First-principles data

LDA gives Ag₂PtF₆ [R3̄] (remark: doubtful: it relaxed to a cell whose proportions differ from the given one's by over 8%) an E_form of -1.39 eV atom⁻¹.
LDA gives Ra₂YBiO₆ [C2/m] an E_form of -2.78 eV atom⁻¹.
HSE gives Ti4GaPb [P-6m2] an E_form of -0.24 eV atom⁻¹.
HSE predicts that CoGe₂ [Fm3̄m] has a mean atomic volume of 14.4 Å3/atom.
PET-OMat-S (machine-learned potential) predicts that Mg₂C₃ [Pnnm] has a mean atomic volume of 12.9 Å3/atom.
AM05 gives Sc5GaN6 [Pmmm] (remark: doubtful: it includes the strain energy of another functional's geometry) an E_form of -1.85 eV atom⁻¹.
GGA-PBEsol gives AlN (strained +2.25% in shear between [0001] and [11̄00]) a lowest zone-centre optic mode frequency (negative when imaginary) of 235.2 cm⁻¹, a Tr(κL)/3 at 300 K of 305.2 W/(m K), a κL perpendicular to c at 300 K of 317.2 W/(m K), a lattice thermal conductivity κL along c at 300 K of 281.2 W/(m K) and a directionally averaged lattice thermal conductivity at 300 K without isotope scattering of 305.5 W/(m K). Measurements on AlN (P63mc) find a thermal conductivity of 2.5 W/(cm K) (single crystal, 300 K, grown by sublimation). Measurements on unstrained AlN (wurtzite, P63mc) find a thermal conductivity of 2.5 W/(cm K), or 250 W/(m K) (single crystal, 300 K) and a thermal conductivity of 260 W/(m K).
HSE predicts that lonsdaleite Si ((112̄0) in-plane biaxial strain of -2%) has a mean atomic volume of 19.5 Å3/atom. In experiments on unstrained Si (Fd-3m), the volume is 20.02 Å³/atom (298 K, diffraction).
r²SCAN gives anatase TiO₂ [I4₁/amd] (remark: doubtful: two programs disagree under PBEsol) a lattice thermal conductivity κL along c at 300 K of 7.354 W/(m K). Experiment gives TiO2 (I41/amd) a thermal conductivity of 4.3 W/(m K) (film, 345 nm, along c, 295 K, time-domain thermoreflectance).
LDA gives SrAgIn [C2/m] a density of states N(E) averaged over approximately EF ± 0.2 eV of 0.579 states/eV per atom.
MEAM (force field) gives fcc Ca [Fm3̄m] (+3% strain along the [111] axis, no transverse cell relaxation) a ΔE vs. the undeformed cell of 3.612 meV atom⁻¹ and an axial stress under uniaxial loading (tensile positive) of 0.856 GPa.
SG4 predicts that CaIrGa3 [I4mm] has an E_form of -0.47 eV atom⁻¹.
GGA-PBEsol gives ordered BaMg₀.₅Cd₀.₅ZnSe₃ [C2/m] a shear modulus (VRH average) of 15.08 GPa, an E_VRH of 39.11 GPa, a νH of 0.296, an aggregate compressional wave velocity VP of 3.040 km s⁻¹ and an isotropic aggregate VS of 1.636 km s⁻¹.
BEEF-vdW predicts that Cs₂BaCd₂Se₄ [C2/m] (+3.6% strain along the [100] axis, no transverse cell relaxation) has a ΔE vs. the undeformed cell of 5.157 meV atom⁻¹ and an axial stress under uniaxial loading (tensile positive) of 1.195 GPa.
r²SCAN-L gives Ge₃S₂Se₃Te [P3m1] (same cell size and shape as Hf₃S₂Se₃Te) a calculated energy gap of 0.00 eV.
GGA-PBEsol gives ordered Ba₀.₅Ca₀.₅BiO₂I [Amm2] ((001) in-plane biaxial strain of +3%) a total (electronic + ionic) dielectric constant of 19.0.
PET-OMat-S (machine-learned potential) predicts that FeAu₅ [Cmmm] has an E_form of 0.08 eV atom⁻¹.
rVV10 predicts that Zr₂TiS₂Se₄ [P3m1] has an E_form of -1.34 eV atom⁻¹.
r²SCAN gives SrGeO3 [Pm-3m] (at 10 GPa) a lowest zone-centre optic mode frequency (negative when imaginary) of 199.3 cm⁻¹, an average electronic part of the relative permittivity of 4.067, a n∞ (orientational average) of 2.017 and a linear birefringence (e-ray index minus o-ray index) of 0.000.
r²SCAN gives CdAlB₄ [Immm] (same cell size and shape as MgAlB₄) an electron-phonon resistivity at 300 K of 4.2 micro-ohm cm.
PBE0 gives ScZnAlO4 [R3m] (-3.6% uniaxial strain along [0001], other dimensions held) a calculated energy gap of 6.06 eV.
rVV10 predicts that HgSbS₃ [Cmc2₁] has a density of states N(E) averaged over approximately EF ± 0.2 eV of 0.468 states/eV per atom.
GGA-PBEsol gives Ti₃NbAl₄ [Pm] an E_form of -0.36 eV atom⁻¹.
LDA predicts that Co2C [Pnnm] (-0.75% biaxial strain in the (001) plane) has a density of states N(E) averaged over approximately EF ± 0.2 eV of 0.920 states/eV per atom.